Calculated properties

| crystal | space group | system | functional | calculated direct gap E_g,dir [eV] | experiment |
|---|---|---|---|---|---|
| wurtzite ZnO | P63mc | (11-20) surface, 6.6 Å film | DFT-LDA | 1.436 | bulk ZnO (wurtzite, P63mc): band gap 3.35 eV (300 K, direct) |
| Pb3CdS4 (11-20) | #166 | 8.2 Å film | HSE | 2.268 | - |
| GaS | R-3m | sheet, 3 layers | PBE+D4 | 1.858 | GaS (3-layer polytype, R-3m): band gap 2.55 eV (film, room-temperature photoluminescence) |
| CaSO4 | F-43m | - | r²SCAN | 5.755 | - |
| Ruddlesden-Popper Ba2ZrO4 (001) | #139 | 20.2 Å film | HSE06@PBE | 4.343 | - |
| Ga2AlAsSb2 (100) | #44 | 8.6 Å film | r²SCAN | 0.742 | - |
| zinc germanium dinitride (11-20) | #160 | 4.8 Å film | vdW-DF2 | 0.742 | ZnGeN2 (Pna21): band gap 3.4 eV (vapor-liquid-solid grown, photoluminescence) |
| zinc-blende boron nitride | - | - | HSE06@PBE | 10.56 | BN (hexagonal layered, P63/mmc): smallest direct gap 6.36 eV (film, 300 K, photocurrent excitation spectroscopy) |